DFT results

compound, space group, system, measured, functional, remark, result
wurtzite boron nitride, -, -, "formation enthalpy -263.2 kJ/mol (powder, 298.15 K, fluorine bomb calorimetry)", PBE, doubtful: it includes the strain energy of another functional's geometry, enthalpy of formation -1.22 eV/atom
ordered ZnS0.5Te0.5(11-20) surface, #156, 4.0 Å film, -, LDA, -, IP 5.96 eV
Ti3Ta3Al2C4, #164, "neutral titanium self-interstitial, 48-atom cell, from the pure elements", -, r2SCAN, doubtful, defect formation enthalpy ΔHf 2.95 eV
NiCu2Al(110) surface, #216, 8.1 Å film, -, r2SCAN, -, E_vac − EF 4.84 eV
ordered In0.5Ga0.5S0.5Se0.5, -, 2D form, -, LDA, doubtful, IP 6.10 eV
zinc blende copper monochloride(110) surface, -, 16.8 Å film, -, PBE+D3, doubtful: it includes the strain energy of another functional's geometry, surface energy σ 0.17 J m⁻²
Ga3Al2P3As2, Cm, "Zn substituting for Ga (next to 4 As), 1 in 9", -, PBEsol, -, substitution energy 0.77 eV
HfPt2S6, P-31m, "sheet, 1 layer", -, SevenNet-0+D3(BJ) (machine-learned potential), -, enthalpy of formation -0.69 eV/atom
KNaSe(001) surface, #62, 8.8 Å film, -, HSE06@PBE, -, computed band gap Eg 2.57 eV
epsilon-indium(II) selenide, -, "2D form, 2 layers", "InSe (P-6m2): optical gap 1.9 eV (film, 2 layers, 300 K, photoluminescence)", LDA (VWN), -, computed lowest direct bandgap 0.991 eV
Mg3TeO6, R-3, -, -, PBEsol, -, enthalpy of formation -2.25 eV/atom
Zn6SSe5, #8, -, -, Stillinger-Weber (force field), -, K0 70 GPa